First-principles data

HgGa2S4 (Ama2) / DFT-PBEsol / electron effective mass: 0.20 m_0
monoclinic Al1 As2 Cl2 Nb1 (P2/m) / r2SCAN+D3(BJ) / minimum first-shell distance around Al: 2.543 Å / longest center-to-vertex distance in the Al coordination polyhedron: 2.625 Å
tetragonal O6 Ru1 Sr2 Ta1 (P4/mmm) / LAK (remark: doubtful: it includes the strain energy of another functional's geometry) / formation enthalpy: -2.81 eV atom⁻¹
ZrTaSi4 (F222) / PBE+rVV10L (remark: doubtful: it includes the strain energy of another functional's geometry) / formation enthalpy: -0.54 eV atom⁻¹
layered hexagonal AlN (P63/mmc), started as P63/mmc / DFT-PBEsol (remark: doubtful) / lowest optical phonon frequency at Γ (imaginary shown as negative): 271.0 cm^-1
ζ′-Au₅Sn / DFT-PBE / length of lattice vector a: 5.177 Å / c: 14.66 Å / volumetric mass density: 16.16 g/cm^3 / mean NN distance: 2.947 Å / minimum first-shell distance around Sn: 2.989 Å / longest center-to-vertex distance in the Sn coordination polyhedron: 3.001 Å [experiment: a = 5.092, c = 14.333 Å (diffraction), density 17.08 g/cm³ (ζ', hcp)]
trigonal Bi1 Ge1 Sb3 Te7 (P3m1) / DFT (LDA) / formation enthalpy: -0.13 eV atom⁻¹
FePtPdNi (Pmmm), -1.2% biaxial strain in the (100) plane / DFT-PBEsol / volume: 12.9 Å³ per atom
orthorhombic Fe2 Mn1 Ni7 Pt2 (Pmmm), on the lattice of MnFe2Co2Ni7 / DFT (LDA) / magnetization M: 1.13 Bohr magnetons per atom
cubic Cs2 F6 Ni1 (Fm3̄m) / DFT-PBEsol / volume: 18.5 Å³ per atom
monoclinic Ge3 N8 Si1 Sn2 (Pm), +1% biaxial strain in the (001) plane / PET-MAD-S 1.6 (machine-learned potential) / energy difference ΔE with respect to the unstrained lattice: 2.238 meV per atom / mean in-plane normal stress in the tension-positive convention: 2.721 GPa
rocksalt BaTe / PW91 / volume: 44.0 Å³ per atom [experiment: volume 42.62 Å³/atom (diffraction)]
pyrite-type RuS₂ (Pa3̄) / hybrid DFT (HSE06) / theoretical VBM–CBM gap: 1.59 eV [experiment: band gap 1.22 eV (single crystal, optical absorption)]
spinel CdY₂Se₄, +2.25% shear strain between [110] and [001] / DFT (r2SCAN) / electron effective mass: 0.20 m_0
A15 V₃Si (Pm3̄n), +2% biaxial strain in the (001) plane / DFT-PBEsol / volume: 12.8 Å³ per atom [experiment: unstrained V3Si (Pm-3n): volume 13.03 Å³/atom (diffraction)]
cubic F6 Na3 Sc1 (Fm3̄m) / hybrid DFT (HSE06) / theoretical minimum direct band gap: 7.833 eV
cubic Ag2 Cd1 Mg1 (Fm3̄m) / PET-OMat-S (machine-learned potential) / lowest optical phonon frequency at Γ (imaginary shown as negative): 85.01 cm^-1
monoclinic Ga2 In3 N6 Sc1 (Cm) / PET-OMAD-S+D3(BJ) (machine-learned potential) / formation enthalpy: -0.52 eV atom⁻¹
Cd4SeTe3 (Pmm2) / SevenNet-0 (machine-learned potential) / volume: 34.7 Å³ per atom
hexagonal Al3 C3 Sc1 (P6₃/mmc), +0.5% uniaxial strain along [0001] / CHGNet 0.3.0 (machine-learned potential) / lowest optical phonon frequency at Γ (imaginary shown as negative): -60.81 cm^-1
orthorhombic Al1 As2 Ga1 (Pmc2₁) / DFT (LDA) / lowest optical phonon frequency at Γ (imaginary shown as negative): 55.40 cm^-1
tetragonal Nb1 Ni4 (I4/m) / DFT-PBEsol / volume: 11.6 Å³ per atom
In6PNAs2Sb2 (Cm) / LAK / theoretical VBM–CBM gap: 0.00 eV
monoclinic As2 S1 Se1 Th2 (P2₁/m), at 3 GPa / DFT-PBEsol / density of electronic states g(E) within roughly 0.4 eV on either side of the Fermi level: 0.389 states/eV per atom
ScZnAlO4 (R3m), -2% biaxial strain in the (0001) plane / rigid-ion Morse (force field) / volume: 10.4 Å³ per atom
trigonal Nb1 Re1 Se8 W2 (P3m1), +1.5% shear strain between [11-20] and [1-100] / PBE+D3(BJ) / density of electronic states g(E) within roughly 0.4 eV on either side of the Fermi level: 0.383 states/eV per atom / electron spin polarization in an energy window around EF: 11.24 % / largest local magnetic moment (spin contribution): 0.458 μ_B / energy difference ΔE with respect to the unstrained lattice: 0.739 meV per atom / shearing stress: 0.774 GPa
Pb3ZrTi2O9 (Cmmm), at 7.5 GPa / hybrid DFT (HSE06) / theoretical minimum direct band gap: 3.281 eV
tetragonal Mo1 O6 W1 (P4/mmm), +0.5% biaxial strain in the (001) plane / DFT-PBE (remark: without LO-TO splitting) / maximum zone-center phonon frequency (no LO-TO splitting): 942 cm^-1
trigonal Cd3 S5 Se1 Zn3 (P3m1) / HSE06@PBE / theoretical minimum direct band gap: 2.226 eV
MgZn3O4 (Pmm2), -3% biaxial strain in the (001) plane / BLYP / energy difference ΔE with respect to the unstrained lattice: 8.299 meV per atom / mean in-plane normal stress in the tension-positive convention: -3.482 GPa
tetragonal Ag2 Cu1 Mo2 (I4mm) / DFT (r2SCAN) / density of electronic states g(E) within roughly 0.2 eV on either side of the Fermi level: 0.687 states/eV per atom
orthorhombic O2 Pb1 Sn1 (Cmc2₁), +4.5% biaxial strain in the (001) plane / DFT (r2SCAN) / theoretical minimum direct band gap: 2.018 eV